Crystal, Space group, Method, Result, experiment
ScHfAl3C4, "P63mc, no. 186", "r²SCAN, quasi-harmonic to first order", r2SCAN-calculated average linear thermal expansivity at room temperature 6.9 10⁻⁶/K; linear thermal expansivity α averaged from 300 K to 1000 K using the r2SCAN meta-GGA 8.4 10⁻⁶/K; mode-averaged Grüneisen parameter at room temperature calculated with the r²SCAN functional 1.52; constant-volume thermal pressure coefficient at room temperature from the r2SCAN functional 3.77 MPa/K, -
BaTb2MgO5, Pnma, "r²SCAN, quasi-harmonic to first order", r2SCAN-calculated average linear thermal expansivity at room temperature 10.2 10⁻⁶/K; linear thermal expansivity α averaged from 300 K to 1000 K using the r2SCAN meta-GGA 11.4 10⁻⁶/K; mode-averaged Grüneisen parameter at room temperature calculated with the r²SCAN functional 1.67; constant-volume thermal pressure coefficient at room temperature from the r2SCAN functional 4.05 MPa/K, -
BaB2C6, "Fmm2, no. 42", "r²SCAN, quasi-harmonic to first order", r2SCAN-calculated average linear thermal expansivity at room temperature 2.7 10⁻⁶/K; linear thermal expansivity α averaged from 300 K to 1000 K using the r2SCAN meta-GGA 4.0 10⁻⁶/K; mode-averaged Grüneisen parameter at room temperature calculated with the r²SCAN functional 0.54; constant-volume thermal pressure coefficient at room temperature from the r2SCAN functional 0.74 MPa/K, -
DyPdGa2, "Cmcm, no. 63", "r²SCAN, quasi-harmonic to first order", r2SCAN-calculated average linear thermal expansivity at room temperature 13.1 10⁻⁶/K; linear thermal expansivity α averaged from 300 K to 1000 K using the r2SCAN meta-GGA 13.4 10⁻⁶/K; mode-averaged Grüneisen parameter at room temperature calculated with the r²SCAN functional 1.89; constant-volume thermal pressure coefficient at room temperature from the r2SCAN functional 4.18 MPa/K, -
NpS2, "Fm-3m, no. 225", "r²SCAN, quasi-harmonic to first order", r2SCAN-calculated average linear thermal expansivity at room temperature 10.6 10⁻⁶/K; linear thermal expansivity α averaged from 300 K to 1000 K using the r2SCAN meta-GGA 11.1 10⁻⁶/K; mode-averaged Grüneisen parameter at room temperature calculated with the r²SCAN functional 1.72, -
SrHF (strontium hydride fluoride), "P-62m, no. 189", "r²SCAN, quasi-harmonic to first order", r2SCAN-calculated average linear thermal expansivity at room temperature 24.8 10⁻⁶/K; mode-averaged Grüneisen parameter at room temperature calculated with the r²SCAN functional 2.01, -
CeS2 (cerium disulfide), "Fm-3m, no. 225", "r²SCAN, quasi-harmonic to first order", r2SCAN-calculated average linear thermal expansivity at room temperature 11.6 10⁻⁶/K; linear thermal expansivity α averaged from 300 K to 1000 K using the r2SCAN meta-GGA 12.2 10⁻⁶/K; mode-averaged Grüneisen parameter at room temperature calculated with the r²SCAN functional 1.72, -
AcTeBr, P4/nmm, "r²SCAN+rVV10, quasi-harmonic to first order", r2SCAN-calculated average linear thermal expansivity at room temperature 14.0 10⁻⁶/K; linear thermal expansivity α averaged from 300 K to 1000 K using the r2SCAN meta-GGA 14.1 10⁻⁶/K; mode-averaged Grüneisen parameter at room temperature calculated with the r²SCAN functional 1.82; constant-volume thermal pressure coefficient at room temperature from the r2SCAN functional 2.23 MPa/K, -
ZrGe (zirconium monogermanide), "Fm-3m, no. 225", "r²SCAN+rVV10, quasi-harmonic to first order", r2SCAN-calculated average linear thermal expansivity at room temperature 7.5 10⁻⁶/K; linear thermal expansivity α averaged from 300 K to 1000 K using the r2SCAN meta-GGA 7.9 10⁻⁶/K; mode-averaged Grüneisen parameter at room temperature calculated with the r²SCAN functional 1.37, -
Tm2NiAs2, "P63/mmc, no. 194", "r²SCAN, quasi-harmonic to first order", r2SCAN-calculated average linear thermal expansivity at room temperature 7.4 10⁻⁶/K; linear thermal expansivity α averaged from 300 K to 1000 K using the r2SCAN meta-GGA 7.8 10⁻⁶/K; mode-averaged Grüneisen parameter at room temperature calculated with the r²SCAN functional 1.15; constant-volume thermal pressure coefficient at room temperature from the r2SCAN functional 2.33 MPa/K, -
wurtzite BP, P63mc, "r²SCAN, quasi-harmonic to first order", r2SCAN-calculated average linear thermal expansivity at room temperature 3.1 10⁻⁶/K; linear thermal expansivity α averaged from 300 K to 1000 K using the r2SCAN meta-GGA 5.0 10⁻⁶/K; mode-averaged Grüneisen parameter at room temperature calculated with the r²SCAN functional 0.73, "BP (F-43m): linear thermal expansion coefficient = 2.94 10⁻⁶/K (300 K, handbook value)"
Tm2Zn17, "R-3m, no. 166", "r²SCAN, quasi-harmonic to first order", r2SCAN-calculated average linear thermal expansivity at room temperature 18.3 10⁻⁶/K; mode-averaged Grüneisen parameter at room temperature calculated with the r²SCAN functional 2.00; constant-volume thermal pressure coefficient at room temperature from the r2SCAN functional 5.23 MPa/K, -
ordered Cs0.5Li0.5Cl, "P4/nmm, no. 129", "r²SCAN+rVV10, quasi-harmonic to first order", r2SCAN-calculated average linear thermal expansivity at room temperature 38.2 10⁻⁶/K; mode-averaged Grüneisen parameter at room temperature calculated with the r²SCAN functional 1.70; constant-volume thermal pressure coefficient at room temperature from the r2SCAN functional 2.38 MPa/K, -
ZrBeSi, I41md, "r²SCAN, quasi-harmonic to first order", r2SCAN-calculated average linear thermal expansivity at room temperature 7.2 10⁻⁶/K; linear thermal expansivity α averaged from 300 K to 1000 K using the r2SCAN meta-GGA 8.5 10⁻⁶/K; mode-averaged Grüneisen parameter at room temperature calculated with the r²SCAN functional 1.38; constant-volume thermal pressure coefficient at room temperature from the r2SCAN functional 3.03 MPa/K, -
Al4Si7P5, "P-4m2, no. 115", "r²SCAN, quasi-harmonic to first order", r2SCAN-calculated average linear thermal expansivity at room temperature 3.5 10⁻⁶/K; linear thermal expansivity α averaged from 300 K to 1000 K using the r2SCAN meta-GGA 4.6 10⁻⁶/K; mode-averaged Grüneisen parameter at room temperature calculated with the r²SCAN functional 0.57; constant-volume thermal pressure coefficient at room temperature from the r2SCAN functional 0.95 MPa/K, -
Y2Co3Al9, Cmcm, "r²SCAN, quasi-harmonic to first order", r2SCAN-calculated average linear thermal expansivity at room temperature 10.0 10⁻⁶/K; linear thermal expansivity α averaged from 300 K to 1000 K using the r2SCAN meta-GGA 10.9 10⁻⁶/K; mode-averaged Grüneisen parameter at room temperature calculated with the r²SCAN functional 1.46; constant-volume thermal pressure coefficient at room temperature from the r2SCAN functional 3.47 MPa/K, -
DyWB4, Pbam, "r²SCAN, quasi-harmonic to first order", r2SCAN-calculated average linear thermal expansivity at room temperature 5.1 10⁻⁶/K; linear thermal expansivity α averaged from 300 K to 1000 K using the r2SCAN meta-GGA 6.6 10⁻⁶/K; mode-averaged Grüneisen parameter at room temperature calculated with the r²SCAN functional 1.34; constant-volume thermal pressure coefficient at room temperature from the r2SCAN functional 3.47 MPa/K, -
half-Heusler YPdSb, -, "r²SCAN, quasi-harmonic to first order", r2SCAN-calculated average linear thermal expansivity at room temperature 10.8 10⁻⁶/K; linear thermal expansivity α averaged from 300 K to 1000 K using the r2SCAN meta-GGA 11.1 10⁻⁶/K; mode-averaged Grüneisen parameter at room temperature calculated with the r²SCAN functional 1.82; constant-volume thermal pressure coefficient at room temperature from the r2SCAN functional 3.06 MPa/K, -
matlockite-type SrClF, P4/nmm, "r²SCAN, quasi-harmonic to first order", r2SCAN-calculated average linear thermal expansivity at room temperature 21.4 10⁻⁶/K; mode-averaged Grüneisen parameter at room temperature calculated with the r²SCAN functional 1.73, -
KW2O6, "Fm-3m, no. 225", "r²SCAN, quasi-harmonic to first order", r2SCAN-calculated average linear thermal expansivity at room temperature 4.5 10⁻⁶/K; linear thermal expansivity α averaged from 300 K to 1000 K using the r2SCAN meta-GGA 5.7 10⁻⁶/K; mode-averaged Grüneisen parameter at room temperature calculated with the r²SCAN functional 1.30; constant-volume thermal pressure coefficient at room temperature from the r2SCAN functional 3.20 MPa/K, -
TlSe-type KInS2, "I4/mcm, no. 140", "r²SCAN, quasi-harmonic to first order", "r2SCAN-calculated average linear thermal expansivity at room temperature 24.6 10⁻⁶/K; mode-averaged Grüneisen parameter at room temperature calculated with the r²SCAN functional 1.25; α_a (300 K, r2SCAN) 31.7 10⁻⁶/K; α_b (300 K, r2SCAN) 31.7 10⁻⁶/K; thermal expansion coefficient along the c axis at room temperature calculated with r2SCAN 10.5 10⁻⁶/K", -
ScReB2, "Pnma, no. 62", "r²SCAN, quasi-harmonic to first order", r2SCAN-calculated average linear thermal expansivity at room temperature 5.6 10⁻⁶/K; linear thermal expansivity α averaged from 300 K to 1000 K using the r2SCAN meta-GGA 6.8 10⁻⁶/K; mode-averaged Grüneisen parameter at room temperature calculated with the r²SCAN functional 1.44; constant-volume thermal pressure coefficient at room temperature from the r2SCAN functional 3.83 MPa/K, -
KMgBS3, "P213, no. 198", "r²SCAN, quasi-harmonic to first order", r2SCAN-calculated average linear thermal expansivity at room temperature 24.2 10⁻⁶/K; mode-averaged Grüneisen parameter at room temperature calculated with the r²SCAN functional 1.44; constant-volume thermal pressure coefficient at room temperature from the r2SCAN functional 2.07 MPa/K, -
cubic nickel diphosphide, -, "r²SCAN, quasi-harmonic to first order", r2SCAN-calculated average linear thermal expansivity at room temperature 7.3 10⁻⁶/K; linear thermal expansivity α averaged from 300 K to 1000 K using the r2SCAN meta-GGA 8.4 10⁻⁶/K; mode-averaged Grüneisen parameter at room temperature calculated with the r²SCAN functional 1.31; constant-volume thermal pressure coefficient at room temperature from the r2SCAN functional 3.34 MPa/K, -